Computed values

PBE+U predicts that CrLu3O6 (Cmc21, No. 36) has a formation enthalpy of -3.6 eV per atom. LAK predicts that WPbO5 (I4mm, No. 107) (remark: doubtful: it includes the strain energy of another functional's geometry) has a formation enthalpy of -1.5 eV per atom. DFT-LDA predicts that TiNbSi2 (Cmmm, No. 65) has a formation enthalpy of -0.5 eV per atom. PBE+U gives perovskite neodymium manganite a formation enthalpy of -3.0 eV per atom. SCAN gives Sr2HfNbO6 (P4/mmm) (remark: doubtful: it includes the strain energy of another functional's geometry) a formation enthalpy of -3.4 eV per atom. PBE+U predicts that Ni2RbF6 (C2/c, No. 15) has a formation enthalpy of -2.4 eV per atom. rev-vdW-DF2 predicts that CdSeMoO6 (P-421m, No. 113) has a formation enthalpy of -1.5 eV per atom. As measured, HgSO4 (Pmn21) has a formation enthalpy of -704.17 kJ/mol, or -1.2164 eV/atom (298 K). GGA-PBE predicts that mercury(II) sulfate (HgSO4) (Pmn21, No. 31) has a formation enthalpy of -1.0 eV per atom. MACE-MPA-0 (machine-learned potential) gives AlAuPt10P2 (Pmmm, No. 47) a formation enthalpy of -0.4 eV per atom. GGA-PBE predicts that Sn6Ni2Co (P-3m1, No. 164) has a formation enthalpy of -0.1 eV per atom. GGA-PBE gives Al2GeSiO7 (Cm, No. 8) (remark: doubtful: it includes the strain energy of another functional's geometry) a formation enthalpy of -2.5 eV per atom. vdW-DF2 gives ordered Mg0.5Cd0.5Se (P3m1, No. 156) a formation enthalpy of -1.1 eV per atom. GGA-PBE predicts that L10 TiGa (P4/mmm) has a formation enthalpy of -0.5 eV per atom. GGA-PBEsol gives Bi5Sn (P-62m, No. 189) a formation enthalpy of 0.1 eV per atom. WC predicts that HfVCrN3 (I4mm, No. 107) (remark: doubtful: it includes the strain energy of another functional's geometry) has a formation enthalpy of -1.1 eV per atom. PET-OMAD-S (machine-learned potential) gives Al4SbPS3 (P-6m2) a formation enthalpy of -0.4 eV per atom. DFT-LDA gives ordered Ga0.125Al0.875P (Pm, No. 6) (remark: doubtful: it includes the strain energy of another functional's geometry) a formation enthalpy of -0.6 eV per atom. PBE+U predicts that Mn3Li2SeO8 (R-3m, No. 166) has a formation enthalpy of -1.8 eV per atom. PBE+U gives Li2CdV2O7 (I4/mmm) a formation enthalpy of -2.1 eV per atom. As measured, SiC (F-43m) has a formation enthalpy of -73.19 kJ/mol, or -0.3793 eV/atom (298.15 K). GGA-PBEsol predicts that wurtzite carborundum has a formation enthalpy of -0.3 eV per atom. DFT-LDA gives CaGeH4 (P-6m2, No. 187) a formation enthalpy of -0.1 eV per atom. PBE+D3 predicts that Zn2AgAu (Fm-3m, No. 225) has a formation enthalpy of -0.2 eV per atom. PBE+U predicts that VCdCuO4 (Cmcm, No. 63) has a formation enthalpy of -1.7 eV per atom. GGA-PBEsol gives Sn3Ge5 (P3m1) a formation enthalpy of 0.0 eV per atom.